r2SCAN gives Li₂AcRh₃ [No. 191] (remark: the magnetic order is undecided) a maximum local magnetic moment of 0.34 Bohr magnetons, a volume magnetization μ_0M of 0.00 T, an absolute spin polarisation at the Fermi level of 0.0 % and a min(E_non-FM) − E_FM of -1 meV per magnetic atom.

r2SCAN predicts that Sc₄Pd₃ [No. 139] has a maximum local magnetic moment of 0.35 Bohr magnetons, a volume magnetization μ_0M of 0.00 T, an absolute spin polarisation at the Fermi level of 0.0 % and a min(E_non-FM) − E_FM of -10 meV per magnetic atom.

r2SCAN+rVV10 predicts that ScAl2Te4 [R-3m] has a maximum local magnetic moment of 0.05 Bohr magnetons, a volume magnetization μ_0M of 0.01 T and an absolute spin polarisation at the Fermi level of 10 %.

r2SCAN+rVV10 predicts that Cr₂BrCl₄F [No. 1] (remark: the magnetic order is undecided) has a maximum local magnetic moment of 2.44 Bohr magnetons, a volume magnetization μ_0M of 0.40 T and a min(E_non-FM) − E_FM of 0.0 meV per magnetic atom.

r2SCAN gives FeWN₂ [No. 194] a maximum local magnetic moment of 3.41 Bohr magnetons, a volume magnetization μ_0M of 1.19 T, an absolute spin polarisation at the Fermi level of 100 % and a min(E_non-FM) − E_FM of 18 meV per magnetic atom.

r2SCAN gives La₂RhSi₂ [No. 12] a maximum local magnetic moment of 0.18 Bohr magnetons, a volume magnetization μ_0M of 0.00 T, an absolute spin polarisation at the Fermi level of 0.0 % and a min(E_non-FM) − E_FM of -4 meV per magnetic atom.

r2SCAN predicts that GdCrGe₃ [No. 194] has a maximum local magnetic moment of 7.04 Bohr magnetons, a volume magnetization μ_0M of 0.00 T, an absolute spin polarisation at the Fermi level of 0.0 % and a min(E_non-FM) − E_FM of -33 meV per magnetic atom.

r2SCAN+U gives cubic perovskite SrFeO₃ a maximum local magnetic moment of 3.50 Bohr magnetons, a volume magnetization μ_0M of 0.82 T, an absolute spin polarisation at the Fermi level of 97 % and a min(E_non-FM) − E_FM of 28 meV per magnetic atom. Experiment gives it an ordered moment of 2.7 μB (cubic perovskite, for Fe, spiral order, near-stoichiometric oxygen) and a saturation moment per atom of 0.7 μB (in a saturating field, 4 K, pulsed-field magnetization along [111]).